C12H13Fe2NO6S2 (P-1): calculated and measured properties

Volume. Calculations give 11.29 Å³/atom with r2SCAN+rVV10. In the lab it is 11.97 Å³/atom (150 K, diffraction).